Computed values

compound, symmetry, system, functional, remark, formation energy from the elements [eV per atom], expt.
B2 CoTi, -, -, RPBE, doubtful: it includes the strain energy of another functional's geometry, -0.36, "formation enthalpy -82.6 kJ/mol (298 K, direct synthesis calorimetry)"
MoSeTe, "P6_3mc, No. 186", -, PBE, doubtful: it includes the strain energy of another functional's geometry, -0.38, -
L12 FeNi3, Pm-3m, -, revPBE, -, -0.10, -
B2 TiRu, -, -, PET-MAD-S 1.6 (machine-learned potential), -, -0.85, "formation enthalpy -154 kJ/mol, or -0.798 eV per atom (by calorimetry)"
gallium aluminum antimonide (Ga4Al3Sb7), "R3m, No. 160", -, LDA, -, -0.17, -
titanium tantalum nitride (TiTaN2), "P4/mmm, No. 123", -, SevenNet-0 (machine-learned potential), -, -1.39, -
strontium cadmium phosphide (SrCd2P2), "P-3m1, No. 164", -, AM05, -, -0.59, -
zirconium titanium platinum silicide (Zr2Ti2Pt3Si5), "C2, No. 5", -, PBEsol, -, -0.62, -
Ag-Cu-Au-Sn compound AgCuAuSn, "F-43m, No. 216", -, PBEsol, -, 0.02, -
Sn3GeO4, "Cm, No. 8", -, rVV10, -, -1.28, -
ScAlN2, P3m1, -, PBE, -, -1.42, -
Si2Mo2CN, "Cmmm, No. 65", -, PBE, doubtful: it includes the strain energy of another functional's geometry, 0.45, -
MgPtAs2, R3m, -, PW91, -, -0.05, -
lanthanum aluminum selenide (LaAlSe3), "R-3c, No. 167", -, AM05, doubtful: it includes the strain energy of another functional's geometry, -1.36, -
HfTaC2, Cm, -, PBE, -, -0.85, -
Ni-Au compound Ni3Au4, "Cm, No. 8", FM, WC, -, 0.12, -
Ag2V3S6Te, P-62m, -, LDA, -, -0.91, -
strontium zinc arsenide (SrZn2As2), "P-3m1, No. 164", -, WC, doubtful: it includes the strain energy of another functional's geometry, -0.66, -
TaWN2, P-3m1, -, LDA, doubtful: it includes the strain energy of another functional's geometry, -1.21, -
SiGe, "Cm, No. 8", -, r2SCAN+rVV10, doubtful: it includes the strain energy of another functional's geometry, 0.02, -
TaWMoP3, Cm, -, PBE, -, -0.66, -
Cd3Zn3S4Se2, "P3m1, No. 156", -, PET-MAD-S 1.6 (machine-learned potential), -, -0.85, -
In3Al3N4P2, "P3m1, No. 156", -, PBE+D3(BJ), -, -0.41, -
TaSiC2, "P3m1, No. 156", -, PET-OMat-S (machine-learned potential), -, 0.02, -
Cd4SnSiO8, F-43m, -, r2SCAN, -, -1.69, -
Na-Ag-Bi compound NaAg4Bi2, "R-3m, No. 166", -, MACE-MPA-0 (machine-learned potential), -, -0.05, -
VMoSi2, Pmmm, -, PET-MAD-S 1.6 (machine-learned potential), -, -0.16, -
Ru-Ir compound Ru6Ir, "P-3m1, No. 164", -, PBEsol, -, -0.02, -
indium gallium aluminum phosphide (InGa5Al2P8), "Cm, No. 8", -, PBEsol, -, -0.40, -
SnGeS2, "Pmn2_1, No. 31", -, rVV10, -, -0.52, -
CaHgGeSe3, "P-6, No. 174", -, LDA, doubtful: it includes the strain energy of another functional's geometry, -0.46, -
RuCoNi2Si8, P4mm, -, r2SCAN, doubtful: it includes the strain energy of another functional's geometry, -0.38, -